HSE06 predicts that ZnMoO4 (zinc molybdenum oxide) [P2/c] has a calculated lowest direct bandgap of 3.57 eV and a calculated electronic band gap Eg with SOC included of 3.56 eV. Experimentally, ZnMoO4 (P2/c) has a band gap of 3.17 eV (powder, diffuse reflectance). r²SCAN predicts that the (01-15) surface of Mn3Co2 [R-3m] has a work function Φ of 4.33 eV.